Crystal & Space group & System & Method & Remark & Result & observed \\
\hline
Sb3GaS3Se3 & R3 & - & PBEsol+D3(BJ) & - & volume 24 Å³ per atom & - \\
ZrHfNbN3 & P3m1 & -0.75% biaxial strain in the (0001) plane & r²SCAN & - & lowest optical phonon at the zone centre (negative if imaginary) 120.3 cm⁻¹ & - \\
cuprite (Cu2O) & - & +2% (110) biaxial strain & GGA-PBEsol & - & volume 13 Å³ per atom & unstrained Cu2O (Pn-3m): volume = 12.96 Å³/atom (diffraction) \\
Ni2As (nickel arsenide) & Fm-3m & - & GAM & - & lowest optical phonon at the zone centre (negative if imaginary) 191.7 cm⁻¹ & - \\
NiCo2Ge2 (nickel cobalt germanide) & P3m1 & - & OFR2 & - & volume 12 Å³ per atom & - \\
MgSeO & P2_13 & - & r²SCAN & - & bulk modulus 86 GPa & - \\
TaAu5 & C2/m & - & HSE & - & bulk modulus 155 GPa & - \\
Pd3Cd intermetallic & Pm-3m & - & vdW-DF3-opt1 & - & lowest optical phonon at the zone centre (negative if imaginary) 142.0 cm⁻¹ & - \\
FeAg2Cu intermetallic & P4/mmm & - & r²SCAN & - & density 9.468 g/cm³; mean distance to the nearest neighbour 2.719 Å; lattice constant a 2.742 Å; lattice constant c 7.819 Å; mean distance from the Ag site to its 12 nearest neighbours 2.750 Å & - \\
Ba2CuAl intermetallic & R3m & - & PET-OMat-S (machine-learned potential) & - & lowest optical phonon at the zone centre (negative if imaginary) 31.86 cm⁻¹ & - \\
Hf2Mn3Ir intermetallic & R-3m & -1% (11-20) biaxial strain & optPBE-vdW & not the ground state & density of states within about 0.2 eV of the Fermi level 0.991 states/eV per atom; spin polarisation near the Fermi level 14.29 %; largest spin moment on one atom 1.635 μB & - \\
ZrSiSb2 & Amm2 & - & r²SCAN & - & resistivity times mean free path, ρλ (mean over directions) 54.69 10⁻¹⁶ Ω m² & - \\
CoPtF6 (cobalt platinum fluoride) & R-3 & 3 GPa & r²SCAN & - & lowest optical phonon at the zone centre (negative if imaginary) 168.2 cm⁻¹ & - \\
NaLi2AcP2 (sodium lithium actinium phosphide) & P-3m1 & -4.5% biaxial strain parallel to (0001), zero out-of-plane strain & HSE & - & calculated band gap 1.2 eV & - \\
Mg2SnGeO6 & R3 & - & r²SCAN+D3(BJ) & - & calculated band gap 4.0 eV & - \\
CaSr2As2 (calcium strontium arsenide) & P-3m1 & - & r²SCAN & - & volume 31 Å³ per atom & - \\